According to HSEsol, NaAlSnO4 (space group I-4) has a theoretical smallest direct gap of 4.973 eV.

At the B1WC level, AgTlTe (space group Pnma) shows a theoretical smallest direct gap of 1.381 eV.

At the DD-r2SCANH level, TlHBr (space group Immm) shows a theoretical smallest direct gap of 4.593 eV.

At the TASK level, MgCd2WN4 (space group I-42m) (at the lattice parameters of MgZn2WN4) shows a theoretical smallest direct gap of 3.400 eV.

At the LAK level, Sc2PbSnO6 (space group R3) ((0001) biaxial strain, ε∥ = +3%, ε⊥ = 0) shows a theoretical smallest direct gap of 2.924 eV.

According to HSE06 hybrid DFT, Ga2B2N3As (space group Cm) has a theoretical smallest direct gap of 0.931 eV and a hole mass (harmonic mean over directions) of 0.380 m_e.

At the HSE06 hybrid DFT level, r-BN (space group R3m) shows a theoretical smallest direct gap of 6.120 eV. Measurements on BN (hexagonal (layered), P63/mmc) find a smallest direct gap of 6.42 eV (film, 300 K, photocurrent excitation spectroscopy).

According to HSE06 hybrid DFT, Zr2PtNiGe2 (space group R3m) has a theoretical smallest direct gap of 1.703 eV.

At the HSE06 hybrid DFT level, K2AuAgS2 (space group C2/m) shows a theoretical smallest direct gap of 2.464 eV.

According to r2SCAN meta-GGA, Zn2TiO4 (space group Fd-3m) has a theoretical smallest direct gap of 4.007 eV. Experimentally, it has an optical gap of 3.44 eV (cubic inverse spinel, direct Tauc plot, phase assigned within multiphase powder, diffuse reflectance Tauc plot).

According to DD-r2SCANH, MgCd5S6 (space group P3m1) has a theoretical smallest direct gap of 3.015 eV.

According to r2SCAN+rVV10, TlCdFBr2 (space group P2_1/m) (biaxially strained by -1% in the (001) plane) has a theoretical smallest direct gap of 3.695 eV.

According to HSEsol, BaLu2O4 (space group Cmcm) has a theoretical smallest direct gap of 4.328 eV.

According to PBE0, FePTe (space group P2_1/c) (at the lattice parameters of FeAsTe) has a theoretical smallest direct gap of 2.691 eV.

According to DD-PBE0, SiSe2 (space group Ibam) has a theoretical smallest direct gap of 3.812 eV.

According to evGW0@r2SCAN, ordered In0.25Al0.75P (space group P-4m2) has a theoretical smallest direct gap of 2.427 eV.